DFT results

We ran Buckingham (force field) on anatase titanium dioxide (+2.4% [001] uniaxial strain, lateral dimensions fixed) (remark: without LO-TO splitting) and found that its highest zone-center phonon frequency is 810 cm⁻¹. In experiments on unstrained TiO2 (anatase, I41/amd), the highest zone-centre phonon is 639 cm⁻¹ (powder, Raman).
We ran PBEsol on zinc-blende AlAs (F-43m) (-1% biaxial strain in the (001) plane) (remark: without LO-TO splitting) and found that its highest zone-center phonon frequency is 358 cm⁻¹. In experiments on unstrained AlAs (zinc blende, F-43m), the highest zone-centre phonon is 363 cm⁻¹ (Raman).
We ran GFN1-xTB (tight binding) on 2H-gallium phosphide (remark: without LO-TO splitting) and found that its highest zone-center phonon frequency is 314 cm⁻¹. Experiment gives GaP (F-43m) a highest zone-centre phonon of 366 cm⁻¹ (300 K, infrared reflectivity).
We ran SevenNet-l3i5 (machine-learned potential) on AgCo (Cmmm, no. 65) (remark: without LO-TO splitting) and found that its highest zone-center phonon frequency is 225 cm⁻¹.
We ran PBE on Hg2La (P6/mmm, no. 191) ((0001)-plane biaxial strain: -3%, cell clamped out of plane) (remark: doubtful: differences from other cells or methods may come from unequal k-meshes, smearings or other settings; without LO-TO splitting) and found that its highest zone-center phonon frequency is 130 cm⁻¹.
When Ba2O6SnZr (P4/mmm, no. 123) is calculated with PBE (remark: without LO-TO splitting), the highest zone-center phonon frequency is 672 cm⁻¹.
When Mg2SnGeO6 (R3) is calculated with MACE-MPA-0 (machine-learned potential) (remark: without LO-TO splitting), the highest zone-center phonon frequency is 634 cm⁻¹.
We ran PET-OMat-S (machine-learned potential) on MoN2Ru (P-6m2, no. 187) (remark: without LO-TO splitting) and found that its highest zone-center phonon frequency is 629 cm⁻¹.
We ran PET-OMat-S (machine-learned potential) on MnNiC2O6 (R-3) (remark: without LO-TO splitting) and found that its highest zone-center phonon frequency is 1392 cm⁻¹.
We ran PBEsol on lithium trisulfide (Li2S3) (Cmc21, no. 36) (remark: without LO-TO splitting) and found that its highest zone-center phonon frequency is 469 cm⁻¹.
We ran SevenNet-l3i5 (machine-learned potential) on Sm2TiAlO6 (P4/mmm) (remark: without LO-TO splitting) and found that its highest zone-center phonon frequency is 700 cm⁻¹.
When a nanosheet of In2SSe is calculated with PET-OMAD-S (machine-learned potential) (remark: without LO-TO splitting), the highest zone-center phonon frequency is 272 cm⁻¹.
When copper silver selenide (AgCuSe) (Cmcm, no. 63) is calculated with PBEsol+U (remark: without LO-TO splitting), the highest zone-center phonon frequency is 229 cm⁻¹.
When In4P3Sb (P-43m, no. 215) (biaxially strained by +0.8% in the (001) plane) is calculated with PET-OMat-S (machine-learned potential) (remark: without LO-TO splitting), the highest zone-center phonon frequency is 280 cm⁻¹.
When AuBa2S4Sb (Pmmm, no. 47) is calculated with PET-OMAD-S (machine-learned potential) (remark: without LO-TO splitting), the highest zone-center phonon frequency is 298 cm⁻¹.
We ran PET-OMAD-S (machine-learned potential) on alpha-tungsten trioxide (P4/nmm, no. 129) (remark: without LO-TO splitting) and found that its highest zone-center phonon frequency is 1024 cm⁻¹.
When CN3NbW3 (Cm, no. 8) is calculated with PET-OMAD-S (machine-learned potential) (remark: without LO-TO splitting), the highest zone-center phonon frequency is 739 cm⁻¹.
We ran r2SCAN on beta-brass (CuZn) (Pm-3m, no. 221) (remark: without LO-TO splitting) and found that its highest zone-center phonon frequency is 208 cm⁻¹.
When Cu2O (R-3m) (-1.2% uniaxial strain along [1-100]) is calculated with PBEsol (remark: without LO-TO splitting), the highest zone-center phonon frequency is 683 cm⁻¹. In the lab, unstrained Cu2O (Pn-3m) shows a highest zone-centre phonon of 637 cm⁻¹ (Γ4- (Γ15-) mode).
We ran PET-MAD-S 1.6 (machine-learned potential) on AlCdFS2 (P4/mmm, no. 123) (remark: without LO-TO splitting) and found that its highest zone-center phonon frequency is 626 cm⁻¹.
We ran PET-OMat-S (machine-learned potential) on GePd2Ru2Si3 (Pm, no. 6) (remark: without LO-TO splitting) and found that its highest zone-center phonon frequency is 399 cm⁻¹.
When CdSSeZn (P3m1, no. 156) (P = 6 GPa) is calculated with Stillinger-Weber (force field) (remark: without LO-TO splitting), the highest zone-center phonon frequency is 458 cm⁻¹.
When W2Ta3 (Fmmm) is calculated with r2SCAN (remark: without LO-TO splitting), the highest zone-center phonon frequency is 190 cm⁻¹.
When C5Si4Zr (R3m, no. 160) is calculated with PET-OMat-S (machine-learned potential) (remark: without LO-TO splitting), the highest zone-center phonon frequency is 866 cm⁻¹.